Computed values

chalcopyrite ZnGeAs2 [I-42d] by SevenNet-0 (machine-learned potential) (remark: without LO-TO splitting) -> top zone-centre optical mode 227 1/cm; vs experimental value: highest zone-centre phonon 276 cm⁻¹ (room-temperature micro-Raman)
BaC₂Fe₂ [I4/mmm], -3% biaxial strain in the (001) plane by r2SCAN (remark: without LO-TO splitting) -> top zone-centre optical mode 631 1/cm
AgAlS₂ [P3m1], +3% biaxial strain in the (0001) plane by HISS -> theoretical minimum vertical band gap 3.626 eV; vs experimental value: unstrained AgAlS2 (I-42d): band gap 3.19 eV (single crystal, 300 K, thermoreflectance)
Ru4Ni3PdP4 [P-43m] by BEEF-vdW -> E_f -0.48 eV atom⁻¹
hexagonal NTa₂ [P3̄1m] by PBEsol -> electronic density of states near the Fermi level (within about 0.2 eV) 0.334 states/eV per atom
CuW₅ [Cmmm] by HSE06 -> theoretical energy band gap 0.00 eV
Al₅LaY₄ [P4/mmm], on the lattice of Y4ScAl5 by r2SCAN -> mean nearest-neighbour distance 3.062 Å, average of the 8 shortest interatomic distances from the La site 3.215 Å
CdHfO3 [Cmcm], on the lattice of CaHfO3 by HSE06 -> theoretical minimum vertical band gap 4.035 eV
LaLuO₃ [P3m1], at 3 GPa by PET-OMat-S (machine-learned potential) -> V/N 14.3 Å^3/atom
BiCaLi [P6₃mc] by PBEsol (remark: doubtful) -> static k value 12.2
AlCuZr₂ [I4/mmm] by PET-MAD-S 1.6 (machine-learned potential) -> E_f -0.29 eV atom⁻¹
AgAs₃Cu₂Sr₃ [R32] by r2SCAN -> D_calc 5.693 g/cm^3, mean nearest-neighbour distance 2.709 Å, unit-cell edge length a 7.452 Å, cell parameter along the c axis 13.15 Å, mean bond length at the Cu site for 3-fold coordination 2.425 Å, mean bond length at the Ag site for 3-fold coordination 2.607 Å
O₃PbTi [Imma] by DD-RSH-CAM -> theoretical energy band gap 3.15 eV
Rh₇Ti [Fm3̄m], +3% biaxial strain in the (001) plane, other dimensions held by WC -> electronic density of states near the Fermi level (within about 0.2 eV) 0.997 states/eV per atom
Si₅Ti₃ [P6̄2m] by r2SCAN -> electronic density of states near the Fermi level (within about 0.2 eV) 0.498 states/eV per atom
BaIn2P2 [P63/mmc] by r2SCAN -> D_calc 5.065 g/cm^3, mean nearest-neighbour distance 2.770 Å, unit-cell edge length a 4.197 Å, cell parameter along the c axis 18.43 Å, average of the 6 shortest interatomic distances from the Ba site 3.220 Å
CaCo₃GeSn [P6̄m2], on the lattice of CaRh3SnGe by r2SCAN (remark: doubtful) -> net magnetization 0.68 μB/atom
Zn3AsBr2Cl [Pm] by B1WC (remark: doubtful: it includes the strain energy of another functional's geometry) -> ΔH_mix relative to Zn₃AsCl₃ (Pm) and Zn₃AsBr₃ (Pm) -5.099 meV/atom
ordered Mg₀.₅Zn₀.₅Se [I4̄2d] by r2SCAN -> hole effective mass (harmonic mean over directions) 0.419 m₀, energy difference ΔE with respect to the P4̄m2 phase -4.28 meV/atom
InTi₅ [P4/mmm] by PET-MAD-S 1.6 (machine-learned potential) -> elastic tensor component C11 87.67 GPa, elastic tensor component C12 124.8 GPa, elastic tensor component C13 82.21 GPa, elastic tensor component C33 136.8 GPa, elastic tensor component C44 56.42 GPa
KLiSe [P6̄m2] by HSE06 -> theoretical energy band gap 3.10 eV
LaO₃Sc [P2₁/m] by r2SCAN (remark: doubtful) -> hole effective mass (harmonic mean over directions) 2.236 m₀
ordered Rb₂S₀.₅Se₀.₅ [P4/mmm] by DD-PBE0 -> theoretical minimum vertical band gap 3.978 eV
At₃Ga₂ [I4₁/amd], -0.75% biaxial strain in the (110) plane by LDA -> V/N 34.4 Å^3/atom